DFT results

Task: estimate the mBEEF result for Mg7BeSe8 [P3m1].
Answer: harmonic average of the effective mass of holes over crystal directions 0.659 m_e

Task: estimate the r²SCAN result for MgSe2 [Pnnm].
Answer: modulus of rigidity (Hill average) 28.07 GPa, Young's modulus E in the Hill approximation 71.84 GPa, ν_VRH 0.280, speed of sound (longitudinal, polycrystalline) 4.586 km/s and polycrystalline transverse sound velocity 2.537 km/s

Q: What does r2SCAN+D3(BJ) give for HfSe2Br2 [C2/m] (remark: without LO-TO splitting)?
A: The highest Γ-point phonon frequency is 317 cm⁻¹.

Task: estimate the HSE result for Mg2Cd3S5 [R3m] (at 1 GPa).
Answer: theoretical Eg 2.8 eV

Task: estimate the GGA-PBEsol result for zinc aluminate spinel [Fd-3m] ((110) biaxial strain, ε = -1%).
Answer: volume 9 A^3/atom
When unstrained ZnAl2O4 (Fd-3m) is measured, the volume is 9.46 Å³/atom (diffraction).

Task: estimate the SCAN+rVV10 result for ditungsten boride [I4/mcm].
Answer: electronic DOS in a window of about ±0.4 eV centered on the Fermi energy 0.499 states/eV per atom

Q: What does HSE give for CuNbO3 [C2/m] ((001) biaxial strain, ε = +0.8%)?
A: The theoretical Eg is 2.2 eV.
When unstrained CuNbO3 (monoclinic, C2/m) is measured, the band gap is 2.0 eV.

Task: estimate the GGA-PBEsol result for Ca2MgNP [P4/mmm].
Answer: lowest zone-centre optic mode frequency (negative when imaginary) 12.96 cm⁻¹